orthorhombic ordered PtGe<sub>0.5</sub>Si<sub>0.5</sub> (space group Pmn2<sub>1</sub>, No. 31), (100)-oriented surface, 7.3 Å thick film; DFT-PBEsol; mean distance to the nearest neighbour 2.403 Å; distance between the film's outermost nuclei 5.827 Å; shortest distance between two atoms 2.340 Å
SrSnS3 (space group Pnma), (010) surface, 3.9 Å film; DFT-PBEsol; surface energy 0.29 J/m²
rhombohedral Cd<sub>4</sub>CsAs<sub>3</sub> (space group R-3m, No. 166), neutral Cs vacancy (V<sub>Cs</sub>), 32-site supercell; DFT-PBEsol; density of states within about 0.4 eV of the Fermi level 0.244 states/eV per atom
MnCrAs<sub>2</sub>, film, in (010) orientation,, ca. 12 Å thick, in the ordered crystal's own setting, outermost Cr sites occupied by Mo; DFT-r2SCAN (remark: doubtful); work function 3.65 eV
wurtzite CdSe (space group P6<sub>3</sub>mc, No. 186), (11-20)-oriented surface, 6.5 Å thick film; DFT-PBEsol; mean distance to the nearest neighbour 2.589 Å; distance between the film's outermost nuclei 4.633 Å; shortest distance between two atoms 2.565 Å
B2 KCl (space group Pm-3m), S substituting for Cl, 1 in 16; DFT-r2SCAN; net spin moment of the cell 0.994 μB; largest spin moment on one atom 0.495 μB
KF (space group Fm-3m), (110) surface, 5.6 Å film; PBE+D3(BJ) (remark: doubtful: it includes the strain energy of another functional's geometry); surface energy 0.58 J/m²
GaAl3N4 (space group P3m1), (11-20) surface, 6.3 Å film; DFT-PBEsol; theoretical smallest direct gap 2.495 eV [lab value: Al0.75Ga0.25N (alloy, wurtzite, P63mc): band gap = 5.25 eV (film, 300 K, deep-UV photoluminescence)]
rhombohedral Zr<sub>4</sub>O<sub>4</sub>Te<sub>3</sub>S (space group R3, No. 146); MACE-MPA-0 (machine-learned potential); volume 17.4 Å³ per atom
monoclinic Ti<sub>5</sub>CP<sub>4</sub> (space group C2/m, No. 12), neutral P vacancy (V<sub>P</sub>) (site 1 of 2), 30-site supercell; DFT-PBE; density of states within about 0.4 eV of the Fermi level 0.537 states/eV per atom
trigonal PtRb<sub>2</sub>C<sub>2</sub> (space group P-3m1, No. 164), (11-20)-oriented surface, 8.2 Å thick film; HSE06@PBE; theoretical band gap 1.30 eV
BeZnO2 (space group P3m1), (11-20) surface, 7.4 Å film; MACE-MPA-0 (machine-learned potential); surface energy 0.60 J/m²